Calculated properties

compound; symmetry; case; functional; remark; result; experiment
InGaPAs; R3m; (11-20) surface, 8.1 Å film; DFT-LDA; -; calculated minimum direct band gap 1.264 eV; -
(0 0 1) bct indium metal surface; -; 4.5 Å thick film; DFT (PBEsol); -; work function 4.07 eV; In (I4/mmm): work function = 4.2 eV (clean surface in vacuum)
Li6F5Cl; P2/m; O substituting for F (site 2 of 3), 1 in 10; DFT (PBE); -; "cell parameter a 5.466 Å; unit cell dimension b 2.981 Å; c 7.434 Å; average nearest-neighbor distance at the 2-coordinate dopant site 1.980 Å; per-atom volume change ΔV/V_0 -2.360 %"; -
B2 YAu; -; -; DFT (PBE); -; V/N 23.4 A^3/atom; volume = 22.54 Å³/atom (diffraction)
Zn7S4Se2Te; R3m; Ga substituting for Zn (site 5 of 7), 1 in 21; r²SCAN+D4; -; "calculated width of the largest electronic gap close to E_F 0.478 eV; calculated highest occupied to lowest unoccupied eigenvalue gap 0.000 eV"; -
CaFe₂PAs; I4mm; neutral arsenic antisite on the phosphorus site, 25 atoms per supercell; DFT (PBEsol); -; "average outward breathing displacement of the defect's nearest neighbours 0.053 Å; largest host-atom relaxation distance 0.054 Å"; -
(112̄0) CdZnSe₂ surface; R3m; 6.1 Å thick film; DFT-LDA; -; electron affinity 4.23 eV; -
Sc2InAlO6; R3; -; DFT-LDA; -; formation energy per atom -3.28 eV atom⁻¹; -
Zr2InC MAX phase; P63/mmc; -; DFT (PBE); -; density of states within about 0.4 eV of the Fermi energy 0.336 states/eV per atom; -
TlGaSeTe; P3m1; nanosheet, number of layers: 1; PBE+D3(BJ); -; formation energy per atom -0.15 eV atom⁻¹; -
CoAl7; P2/m; (110) surface, 4.8 Å film; DFT (PBEsol); -; work function 4.14 eV; -
nickel monogermanide; -; (001) thin film, roughly 12 Å in thickness, outermost Ge sites occupied by Si; r2SCAN meta-GGA; -; density of states within about 0.2 eV of the Fermi energy 0.397 states/eV per atom; -
InGaN2; P3m1; (11-20) surface, 5.0 Å film; HSE06@PBE; -; electron affinity 4.50 eV; -
Cu; -; (001) film, about 7 Å thick, with Ru for the outermost Cu; r2SCAN meta-GGA; -; calculated band-gap energy 0.00 eV; -
(112̄0) BaSrO₂ surface; R3̄m; 9.6 Å thick film; r2SCAN meta-GGA; -; valence band maximum below the vacuum level 2.88 eV; -
WMoS₂Te₂; Cm; nanosheet, 2 ML; r²SCAN+D3(BJ); -; "mean nearest-neighbour distance 2.503 Å; out-of-plane distance between the outermost atoms 10.59 Å; average spacing between adjacent layers 6.905 Å"; -
GaAl₂P₂As; Cm; -; DFT (PBEsol); -; V/N 21.1 A^3/atom; -
Cs2ClBr; R-3m; Se substituting for Br, 1 in 7; r2SCAN meta-GGA; -; "net spin magnetization integrated over the cell 1 μB; largest atomic spin magnetic moment 0.819 μB"; -
tetragonal stannous oxide; -; nanosheet, number of layers: 1; DFT-LDA; -; electron affinity 2.48 eV; SnO (P4/nmm): electron affinity = 3.8 eV (printed film about 4 nm thick, UPS)
3R-NbSe2; R3m; sheet, 4 layers; r2SCAN meta-GGA; -; calculated band-gap energy 0.00 eV; bulk NbSe2 (P63/mmc): band gap = 0 eV (a metal, no gap)
Ga₂Al₂PAs₃; P4̄m2; neutral aluminum antisite on the arsenic site (next to 2 Al and 2 Ga), +0.5% biaxial epitaxial strain on (001) (ordered-phase indexing), 32-atom simulation cell, elemental phases as reference; PET-MAD-S 1.6+D3(BJ) (machine-learned potential); -; defect formation enthalpy ΔH_f 3.61 eV; -
Fe₂CoPdNi₄; Pmmm; neutral nickel antisite on the iron site, 32 atoms per supercell; DFT (PBEsol); -; "density of states within about 0.4 eV of the Fermi energy 0.914 states/eV per atom; spin polarization near the Fermi level -58.23 %; net spin magnetization integrated over the cell 39.06 μB; largest atomic spin magnetic moment 2.834 μB"; -
Si₂CGe; Pmn2₁; neutral germanium antisite on the carbon site, 32 atoms per supercell; GFN1-xTB (tight binding); -; density of states within about 0.4 eV of the Fermi energy 0.158 states/eV per atom; -
cubic aluminium phosphide; -; indium-on-aluminum substitution, on 1 of 16 sublattice sites; PW91; -; "calculated width of the largest electronic gap close to E_F 1.577 eV; calculated highest occupied to lowest unoccupied eigenvalue gap 1.577 eV"; undoped AlP (cubic, F-43m): band gap = 2.42 eV
(0 1 0) Sr2PbO4-type cadmium orthostannate surface; -; 5.1 Å thick film; PBE+D3; -; electron affinity 4.72 eV; -
Y₂Sc₂InN₅; Cm; neutral indium antisite on the scandium site (site 2 of 2), 30-atom supercell, referenced to the pure elements; PET-MAD-S 1.6 (machine-learned potential); -; defect formation enthalpy ΔH_f 4.29 eV; -
HfZrS4; P2/m; -; DFT-LDA; doubtful: it includes the strain energy of another functional's geometry; formation energy per atom -1.69 eV atom⁻¹; -
TiTaS₂; Imm2; -; PET-MAD-S 1.6 (machine-learned potential); -; bulk elastic modulus 157 GPa; -
SnCuO₂; P4mm; nanosheet, number of layers: 1; PBE+D3(BJ); -; "mean nearest-neighbour distance 2.024 Å; out-of-plane distance between the outermost atoms 1.554 Å; cell parameter a 3.826 Å"; -
(112̄0) MgZn₄S₄Se surface; R3m; 7.7 Å thick film; r2SCAN meta-GGA; -; "mean nearest-neighbour distance 2.302 Å; z_max − z_min of the slab's atomic positions 6.420 Å; shortest interatomic contact 2.249 Å"; -
RbBa3; P63/mmc; -; DFT (PBEsol); -; V/N 64.2 A^3/atom; -
gallium monosulfide; R3̄m; nanosheet, 2 ML; vdW-DF-C09; -; calculated minimum direct band gap 2.172 eV; GaS (3-layer polytype, R-3m): band gap = 2.55 eV (film, room-temperature photoluminescence)